First-principles data

SOGGA11 gives Al substituting for Ni in Pd6NiCu (P4/mmm) (1 in 4) (remark: doubtful: it includes the strain energy of another functional's geometry) a ΔE_sub of -2.59 eV.
PBEsol+DMFT gives PdFeZr2(110) surface (P4/mmm) (4.5 Å film) a largest long-lived d-shell local moment in the paramagnetic state of 0.281 μB, a largest instantaneous d-shell magnetic moment of 1.843 μB and a quasiparticle mass enhancement of 1.167.
PBEsol predicts that an Al_Sb center in BiZr6Sb (Pm-3) (1 in 8) has a N(E) within ~0.4 eV of EF of 1.311 states/eV per atom.
HISS predicts that a neutral V_Cl center in SrClBr (P4/nmm) (24-atom cell) has a calculated largest gap near EF of 3.985 eV, a calculated energy gap between occupied and unoccupied states of 0.981 eV, a total spin magnetic moment of the cell of 1 μB and a maximum spin magnetic moment on a single atom of 0.031 μB.
LDA predicts that a (010) film of Au3In5Sn (about 14 Å thick ({110} on the underlying cubic axes), with Al for the outermost In) has a workfunction of 4.37 eV.
PBEsol gives GaAg3Sr(100) surface (I4mm) (7.0 Å film) a γ_surf of 0.85 J/m2.
r2SCAN gives the (100) surface of W6Mo (I4/mmm) (7.9 Å film) (remark: doubtful: the cells may differ in a second way, such as a distortion that only some of them made, so their differences needn't come from the stated change) a workfunction of 4.11 eV.
r2SCAN gives WNbO4(110) surface (I41md) (4.9 Å film) a N(E) within ~0.2 eV of EF of 0.139 states/eV per atom.
HLE17 gives Pd4Mn(001) surface (I4/m) (7.8 Å film) (remark: not the ground state) a workfunction of 5.29 eV.
HSE06 gives Sn2Al3CoZr3(10-10) surface (P-62m) (18.1 Å film) a calculated band-gap energy of 0.00 eV.
HSE06 gives Ta2Y2C3(001) surface (C2/m) (10.9 Å film) (remark: doubtful: it includes the strain energy of another functional's geometry) a γ_surf of 1.94 J/m2.
r2SCAN gives a neutral V_Ge center (site 3 of 3) in Rh5Ge7 (I4mm) (36-atom cell) a N(E) within ~0.4 eV of EF of 0.413 states/eV per atom.
r2SCAN+D3(BJ) gives a 2D form of MoTaS2Se2 (P2/m) (1 layer) a formation energy from the elements of -0.90 eV per atom.
r2SCAN gives Zn5Pd (Amm2) an a-axis lattice constant of 4.300 Å, a lattice parameter b of 8.229 Å, a c-axis length of 4.720 Å, a ρ of 8.616 g/cc, a mean nearest-neighbor separation of 2.666 Å and an average distance d_avg from Pd to the 12 nearest atoms of 2.701 Å.
LDA (VWN) gives B2 AlPd a N(E) within ~0.4 eV of EF of 0.339 states/eV per atom.
PBEsol gives Ru2Ir2Co (R3m) a magnetic moment per atom of 0.30 μ_B/atom.
HSE06 gives MnCr5Ta6(001) surface (Immm) (6.5 Å film) a workfunction of 4.60 eV.
r2SCAN gives PtIrSi (P4/nmm) a volume per atom of 15.0 Å3/atom.
r2SCAN gives a neutral Pb_Te center in CdPb3Se3Te (R3m) (32-atom cell, from the pure elements) a formation energy of 2.46 eV.
WC gives SnSeO5 (C2/c) a formation energy from the elements of -0.65 eV per atom.
r2SCAN predicts that MgAl2Se2S2 (C2) has a volume per atom of 23.5 Å3/atom.
r2SCAN+D3(BJ) predicts that a 2D form of boron monoselenide (BSe) (R3m) (4 layers) has a mh* (harmonic average over directions) of 5.668 m0.
HSE06 predicts that Mn5V4Nb(101) surface (P4/mmm) (11.3 Å film) has a N(E) within ~0.2 eV of EF of 0.332 states/eV per atom.
HSE06 gives a neutral Kr_i center in Zr4GeSi (P4/mcc) (24-atom cell, from the pure elements) (remark: doubtful: it includes the strain energy of another functional's geometry) a formation energy of 9.18 eV.
PBEsol predicts that SrHOI(11-20) surface (P63mc) (10.5 Å film) has an E_vac − E_VBM of 5.69 eV.
SevenNet-0 (machine-learned potential) gives rubidium hexaiodopalladate(IV) (Rb2PdI6) (I4/m) (remark: doubtful; without LO-TO splitting) a top zone-centre optical mode of 140 1/cm.
PBEsol gives SrHN(001) surface (Cmcm) (13.6 Å film) a γ_surf of 0.34 J/m2.
r2SCAN+D3(BJ) gives a Bi_Nb center (site 2 of 2) in W2Nb2S5Te3 (P3m1) (1 in 6) an a-axis lattice constant of 3.378 Å, a c-axis length of 26.34 Å, a mean distance between the dopant and its 3 nearest neighbours of 2.670 Å and a relative change in volume per atom of 1.721 %.
HSE12s gives PdCoLaSb2(110) surface (P4/nmm) (9.0 Å film) (remark: doubtful: it includes the strain energy of another functional's geometry) a γ_surf of 1.04 J/m2.
HISS predicts that a Se_O center (next to 1 W) in wolframite-type magnesium wolframate (1 in 16) has a calculated largest gap near EF of 3.435 eV and a calculated energy gap between occupied and unoccupied states of 3.435 eV. When MgWO4 (P2/c) is measured, the optical gap is 4.17 eV (at an unstated temperature, by ultraviolet–visible spectroscopy, on a sample made by solid-state reaction).
HSE06 gives a neutral Ti_Pd center in PdRh2Ti (P4/mmm) (32-atom cell, from the pure elements) (remark: doubtful: it includes the strain energy of another functional's geometry) a formation energy of -1.08 eV.
HSE06 predicts that an Au_Ru center in Ga2PdRu (Fm-3m) (1 in 8) has a ΔE_sub of 1.31 eV.